Simulation summary

r2SCAN meta-GGA run on hexagonal cadmium sulfide finished: V/N = 26 Å^3/atom; vs measured: volume 25.12 Å³/atom (diffraction)
HSE06 hybrid DFT run on In4 P3 Sb1 (P1, no. 1), Sn_In center (site 1 of 8), 1 out of 16 (remark: doubtful: it includes the strain energy of another functional's geometry) finished: substitution energy E_sub = 1.2 eV
r2SCAN meta-GGA run on Au2 Ga1 Mg3 Y3 (P6̄2m, no. 189) finished: a-axis length = 7.652 Å, c = 4.025 Å, density = 6.536 g cm⁻³, mean nearest-neighbour (NN) spacing = 2.900 Å, minimum interatomic distance = 2.757 Å
r2SCAN meta-GGA run on Fe1 P4 Ru1 (110) (P2/m, no. 10), thickness t = 7.3 Å finished: mean nearest-neighbour (NN) spacing = 2.207 Å, slab thickness between the outermost nuclei = 5.561 Å, minimum interatomic distance = 2.140 Å